First-principles data

| formula | space group | case | functional | volume [Å³ per atom] | measured |
|---|---|---|---|---|---|
| ordered In0.5Al0.5N | P3m1 | +1.5% biaxial strain in the (0001) plane | LDA | 12.9 | - |
| Zr2TaC | P63/mmc | - | PET-OMat-S (machine-learned potential) | 17.2 | - |
| ScGe2BiO6 | Amm2 | - | r2SCAN | 14.4 | - |
| ellisite (Tl3AsS3) | - | - | rSCAN | 27.6 | volume = 26.41 Å³/atom (diffraction) |
| AuIn2Sb2 | P-1 | +1.5% biaxial strain in the (001) plane | PBEsol | 25.0 | - |
| ordered TaAs0.5P0.5 | Imm2 | -2.25% biaxial strain in the (001) plane | PET-MAD-S 1.6 (machine-learned potential) | 16.1 | - |
| NbVN2 | Imm2 | - | PBEsol | 9.6 | - |
| Sc6CoTe2 | P-62m | - | PBEsol | 20.8 | - |
| ordered Ga0.5Al0.5P | P3m1 | - | PET-MAD-S 1.6 (machine-learned potential) | 20.4 | - |
| Ag3Cu3Sn2 | Pm | +1.5% biaxial strain in the (001) plane | PET-OMAD-S (machine-learned potential) | 16.2 | - |
| BaSrTi2O6 | R3m | +1% biaxial strain in the (0001) plane | PBEsol | 12.5 | - |
| Hf3Mo2WC3N3 | P31m | +1% biaxial strain in the (0001) plane | MACE-MPA-0 (machine-learned potential) | 11.5 | - |